How well do first-principles methods describe C5H7Cl2N5O (Pnma)?

Volume
- calculated, r²SCAN+rVV10: 10.64 Å³/atom
- experiment: 10.86 Å³/atom (100 K, diffraction)